First-principles data

Calculations on Sn3Si2GeO12 (P2, No. 3) with DFT-PBE yield a crystallographic density Dx of 4.181 g/cm^3, a mean distance to the closest neighbouring atom of 1.752 angstrom, an a-axis length of 5.889 angstrom, a cell length b of 5.370 angstrom, a cell length c of 8.572 angstrom and a cell angle beta (conventional cell) of 97.45 deg. With DFT-PBE, we obtain for the (111) face of Cu3Au-type LiAu3 (9.2 Å thin film) (remark: doubtful: it includes the strain energy of another functional's geometry) a specific surface energy of 0.7 J m⁻². With DFT-PBE, we obtain for the (10-10) surface of MgAg (R-3m) (4.3 Å film) (remark: doubtful: it includes the strain energy of another functional's geometry) a specific surface energy of 0.8 J m⁻². With DFT (LDA), we obtain for an ultrathin sheet of Li3AuH4O4 (Cm, No. 8) (1L nanosheet) a calculated minimum direct energy gap of 2.504 eV. With DFT-PBE, we obtain for SrPbO3 (Cmcm, No. 63) a crystallographic density Dx of 7.595 g/cm^3, a mean distance to the closest neighbouring atom of 2.279 angstrom, an a-axis length of 3.365 angstrom, a cell length b of 11.11 angstrom, a cell length c of 8.024 angstrom and a mean Pb–neighbor distance (6 nearest neighbors) of 2.240 angstrom. When SrPbO3 (perovskite, Pnma) is measured, the density is 7.828 g/cm³ (from unit-cell volume). Calculations on L10 NiFe with RPBE yield a magnetic moment per atom of 1.6 μ_B/atom. Experiment gives NiFe (alloy, Fm-3m) a saturation moment per atom of 1.64 μB (magnetic induction). With DFT-PBE, we obtain for S substituting for N (site 5 of 6) in Ga2AlN3 (Cm) (5.56% S) a calculated widest band gap in the vicinity of the Fermi level of 2.127 eV and a calculated energy gap between occupied and unoccupied states of 0.000 eV. As measured, Ga2AlN3 (alloy, P63mc) has a band gap of 4.09 eV (film, photoluminescence peak). Calculations on Si2GeC (P-4m2) with DFT-PBE yield a crystallographic density Dx of 3.821 g/cm^3, a mean distance to the closest neighbouring atom of 2.080 angstrom, a mean C–neighbor distance (4 nearest neighbors) of 1.998 angstrom and a mean Ge–neighbor distance (4 nearest neighbors) of 2.327 angstrom. Calculations on a neutral Ge antisite on the Si site in ordered Si0.5Ge0.5O2 (Pnc2, No. 30) (24-site supercell) with DFT-r2SCAN yield an average outward displacement of the defect's nearest neighbors of 0.069 angstrom and a maximum host-atom displacement of 0.079 angstrom. Calculations on the (11-20) face of WC-type NbN (4.4 Å thin film) with DFT-PBE yield an electronic density of states near the Fermi level (within about 0.2 eV) of 0.906 states/eV per atom. With DFT-PBE, we obtain for a neutral vacancy on the Zr sublattice in ZrRe2 (P63/mmc, No. 194) (36-site supercell) an electronic density of states near the Fermi level (within about 0.4 eV) of 0.876 states/eV per atom. With DFT-PBE, we obtain for AgCuNiAl (F-43m) an a-axis length of 6.017 angstrom. With PBE+D2, we obtain for the (010) surface of CdV2O6 (C2/m) (7.2 Å film) an EA of 4.6 eV. With DFT (LDA), we obtain for the (11-20) face of CuCrS2 (R3m, No. 160) (5.2 Å thin film) a magnetic moment per atom of 0.8 μ_B/atom. With DFT-PBE, we obtain for Sr4CuCoN4 (C2/m, No. 12) (remark: doubtful: it includes the strain energy of another functional's geometry) a formation energy per atom of -0.7 eV atom⁻¹. With DFT-r2SCAN, we obtain for the (0001) face of 4H diamond (C) (d_slab = 4.1 Å, hydrogen termination) a slab thickness between the outermost non-H nuclei of 2.531 angstrom and a d_min (non-H atoms only) of 1.530 angstrom. With DFT (LDA), we obtain for the (101) face of Zr2Al (I4/mcm, No. 140) (4.2 Å thin film) an electron work function of 4.1 eV. With PET-OMat-S (machine-learned potential), we obtain for a neutral Si antisite on the Sn site in ordered MgSn0.5Si0.5As2 (C2, No. 5) (biaxially strained by -3% in the (110) plane, supercell of 32 atoms, pure-element chemical potentials) a formation enthalpy of -0.1 eV. Calculations on the (010) face of TiTaNbC3 (Imm2, No. 44) (8.8 Å thin film) with DFT-PBEsol yield a specific surface energy of 1.7 J m⁻². With DFT-PBE, we obtain for the (11-20) face of Pt2NiCuAl5 (P3m1, No. 156) (4.0 Å thin film) an electron work function of 4.2 eV. Calculations on GaSe (P63/mmc, No. 194) with DFT-r2SCAN yield an electronic density of states near the Fermi level (within about 0.2 eV) of 0.285 states/eV per atom and an average vF of 8.353 10⁵ m/s. Calculations on the (100) face of RuCoNiCu (I-4m2, No. 119) (7.1 Å thin film) with DFT-PBEsol yield a specific surface energy of 2.7 J m⁻². With DFT-r2SCAN, we obtain for a neutral vacancy on the Si sublattice in Pt3Pd3GeSi2 (P31m, No. 157) (27-atom simulation cell, with respect to the elemental phases) (remark: doubtful: it includes the strain energy of another functional's geometry) a formation enthalpy of 3.1 eV. With DFT-PBEsol, we obtain for double perovskite Cs2AgInF6 a formation energy per atom of -2.4 eV atom⁻¹.